Calculations on ZrSrSO6 in No. 149 with PBEsol (remark: without LO-TO splitting) yield a top zone-centre optical mode of 738 cm-1.
With PBEsol, we obtain for Ga2La in No. 141 a mean atomic volume of 23.0 Å3/atom. In experiments on Ga2La (P6/mmm), the volume is 23.71 Å³/atom (diffraction).
With r²SCAN, we obtain for CuKSe in No. 63 (remark: without LO-TO splitting) a top zone-centre optical mode of 328 cm-1.
With PBEsol, we obtain for Ti3In5 in Pmmm (remark: without LO-TO splitting) a top zone-centre optical mode of 266 cm-1.
Calculations on InZnTi4N2 in No. 187 (-2% uniaxial strain along [1-100]) with HSE06 yield a computed bandgap energy of 0.00 eV.
Calculations on Zr3Hf2N4 in No. 164 with PBEsol yield a mean atomic volume of 12.9 Å3/atom.
With r²SCAN, we obtain for spinel nickel germanate (remark: without LO-TO splitting) a top zone-centre optical mode of 740 cm-1.
With rSCAN, we obtain for SnGaCo in No. 216 a computed bandgap energy of 0.00 eV.
With r²SCAN, we obtain for RbHS (rubidium hydrogen sulfide) in No. 63 (+1% biaxial strain in the (001) plane) a mean atomic volume of 26.3 Å3/atom.
Calculations on Cu4IrTa in No. 216 with r²SCAN yield a minimum optical phonon frequency ω_min at the Γ point (imaginary modes negative) of 99.07 cm-1.
With PBEsol, we obtain for YLaCd4 in No. 216 (on the lattice of Mg4LaY) an electrical resistivity at 300 K of 72.9 micro-ohm cm.
With r²SCAN, we obtain for AlB3N4 in No. 115 (+3% uniaxial strain along [110]) a strain energy of 9.437 meV/atom and an axial stress under uniaxial loading (tensile positive) of 15.21 GPa.
With r²SCAN, we obtain for MgTiF6 (magnesium hexafluorotitanate) in No. 225 (remark: doubtful) an effective mass of electrons of 6.32 mₑ.
Calculations on CdAlSbSe in R3m with HSE06 yield a ΔE_f of -0.56 eV/atom.
With r²SCAN, we obtain for Pb2CdMgP4 in No. 82 a ΔE_f of -0.11 eV/atom.
With HSE06, we obtain for V2HfBaO8 in No. 164 a mean atomic volume of 16.6 Å3/atom.
Calculations on Pd5CuIr4 in No. 10 with PET-MAD-S 1.6 (machine-learned potential) yield a G_H of 89.56 GPa, a Hill-averaged Young's modulus of 235.2 GPa, a highest phonon frequency at q = 0 for the cell used in the calculation of 241.6 cm-1, a ΔE_mix vs. R-3m Ir2Pd3 and R-3m Ir2Cu3 of -28.62 meV/atom, a Voigt-Reuss-Hill Poisson ratio ν_VRH of 0.313 and a longitudinal sound velocity v_l (polycrystalline) of 4.560 km s⁻¹.
Calculations on Sc2CS in No. 160 (+1% biaxial strain in the (0001) plane) with LDA (remark: doubtful: the gap is so narrow that the bands may be crossed or inverted) yield a computed lowest direct band-gap energy E_dir of 0.538 eV.
Calculations on Sn2CuAs3 in No. 9 with PET-MAD-S 1.6 (machine-learned potential) (remark: without LO-TO splitting) yield a top zone-centre optical mode of 235 cm-1.
With optPBE-vdW, we obtain for AlInAg2Te2Se2 in No. 1 a mean atomic volume of 30.4 Å3/atom.
Calculations on AuCuGa2O4 in P-6m2 with SCAN0 yield a computed bandgap energy of 2.40 eV.
With HSE06, we obtain for AlW2 in No. 164 a compression modulus of 250 GPa.
Calculations on Zn2CdMgS4 in No. 160 with PBEsol (remark: without LO-TO splitting) yield a top zone-centre optical mode of 382 cm-1.
Calculations on Al3In3PAs5 in No. 156 with MACE-MPA-0 (machine-learned potential) (remark: without LO-TO splitting) yield a top zone-centre optical mode of 406 cm-1.
With PET-MAD-S 1.6+D3(BJ) (machine-learned potential), we obtain for In4AsPBi2 in No. 82 a ΔE_f of -0.18 eV/atom.
With r²SCAN, we obtain for 4H-zinc sulphide a mean atomic volume of 19.6 Å3/atom. When it is measured, the volume is 19.81 Å³/atom (4-layer polytype, diffraction).
Calculations on RuFrF6 in No. 166 with PBEsol yield a ΔE_f of -2.14 eV/atom.
With PBEsol, we obtain for LuInV2O8 in I-4 (remark: without LO-TO splitting) a top zone-centre optical mode of 818 cm-1.
With PBEsol, we obtain for Al2GaSc3N6 in No. 156 (remark: doubtful) a hole eff. mass (directional harmonic avg.) of 0.887 mₑ.
Calculations on SrO2 (strontium peroxide) in No. 63 (+1.5% uniaxial strain along [001]) with r²SCAN+D3(BJ) yield a strain energy of 1.861 meV/atom and an axial stress under uniaxial loading (tensile positive) of 2.277 GPa.
With LDA, we obtain for Ba3Be3AsP2H3 in R3 a mean atomic volume of 16.7 Å3/atom.
With SCAN, we obtain for VTaMgO2F8 in No. 8 a computed bandgap energy of 2.71 eV.